First-principles data

LDA gives LiHfIrGe [F-43m] a calculated direct gap E_g,dir of 1.745 eV.
PET-OMat-S (machine-learned potential) gives Sc2YGaN4 [C2/m, No. 12] (remark: without LO-TO splitting) a highest optical phonon frequency at Γ of 615 cm-1.
PBEsol gives CdPt2Si2 [C2/m, No. 12] (lattice parameters set to MgPt2Si2 values) (remark: without LO-TO splitting) a highest optical phonon frequency at Γ of 435 cm-1.
HSE06 predicts that ZrNb2Si2C5 [R3m, No. 160] has a DOS near E_F (about ±0.2 eV) of 0.289 states/eV per atom.
MACE-MPA-0 (machine-learned potential) predicts that Cu2CdSiS2Se2 [C2, No. 5] has an isotropic shear modulus μ (Hill approximation) of 23.06 GPa, a Young's modulus (Voigt–Reuss–Hill average) of 61.54 GPa, a Hill-averaged Poisson ratio of 0.334, a polycrystalline P-wave velocity of 4.416 km s⁻¹, a speed of sound (shear waves, polycrystal) of 2.204 km s⁻¹ and a Debye temperature from elastic constants of 265.1 K.
r2SCAN gives Mg6HfO8 [Fm-3m, No. 225] a unit cell dimension a of 8.563 Å, a calculated density of 4.785 g/cm³, an avg. NN distance r_NN of 2.098 Å and an average distance from Mg to its 6 nearest neighbors of 2.142 Å.
r2SCAN predicts that Al5P2Sb3 [I-4m2, No. 119] has an atomic volume of 25.6 Å³/atom.
HSE06 predicts that CrPt5 [P-62m] (remark: not the ground state) has an enthalpy of formation of -0.17 eV per atom.
rVV10 gives FeC4O4 [Ibam, No. 72] an enthalpy of formation of -0.80 eV per atom. As measured, Fe3(CO)12 (P21/c) has a formation enthalpy of -1849 kJ/mol (298 K, high-temperature microcalorimetry).
HSE06+D3(BJ) predicts that HfSn2Se6 [C2/m] has a calculated band gap E_g of 0.79 eV.
CAM-B3LYP gives ZnCdHg2S4 [I-4, No. 82] a K_0 of 66 GPa.
r2SCAN+D3(BJ)-ATM predicts that CsBi2F7 [Cmmm] (at 7.5 GPa) (remark: without LO-TO splitting) has a highest optical phonon frequency at Γ of 524 cm-1.
AK13 predicts that Na2ScBiS4 [P2/m, No. 10] has a mean high-frequency relative permittivity of 5.537 and a polarization-averaged long-wavelength refractive index of 2.353.
HSE03 gives In4PAsSb2 [Pmm2] (-0.5% biaxial strain in the (001) plane) a calculated direct gap E_g,dir of 0.181 eV.
BLYP predicts that Rh3Pt6Zn2Cd [C2/m] has an atomic volume of 16.2 Å³/atom.
PET-OMat-S (machine-learned potential) predicts that Sc3Zr2TiCo6 [Cmmm, No. 65] (+2.4% (001) biaxial strain, out-of-plane dimension fixed) has a lowest optical-branch frequency at the BZ center (negative for an imaginary mode) of 89.94 cm-1.
HSE06 gives MgCdGe2As4 [I-4, No. 82] (under 1 GPa pressure) (remark: without LO-TO splitting) a highest optical phonon frequency at Γ of 302 cm-1.
HSE03 gives Nb3Ru [P4/mmm, No. 123] a calculated band gap E_g of 0.00 eV.
PBEsol gives SnGeSe4 [I-4, No. 82] (remark: without LO-TO splitting) a highest optical phonon frequency at Γ of 278 cm-1.
rev-vdW-DF2 gives MoTa2VC2 [Pm, No. 6] a DOS near E_F (about ±0.2 eV) of 0.442 states/eV per atom.
PET-MAD-S 1.6 (machine-learned potential) gives Si2N2O [Cmc21] an atomic volume of 11.9 Å³/atom. In experiments on Si2N2O (Cmc21), the volume is 11.76 Å³/atom (diffraction).
r2SCAN predicts that Co2HfSi2 [I4/mmm, No. 139] ((110) in-plane biaxial strain of +2%) has a DOS near E_F (about ±0.2 eV) of 0.433 states/eV per atom, a strain-induced change in total energy of 13.94 meV atom⁻¹ and an average in-plane stress (tensile positive) of 8.287 GPa.
AM05 predicts that MoPt6Zn [P4/mmm, No. 123] has a DOS near E_F (about ±0.2 eV) of 0.664 states/eV per atom.
PBEsol predicts that aluminium antimonide [P4_2/mnm, No. 136] (remark: without LO-TO splitting) has a highest optical phonon frequency at Γ of 328 cm-1. As measured, AlSb (F-43m) has a highest zone-centre phonon of 319 cm⁻¹ (infrared reststrahlen reflectivity).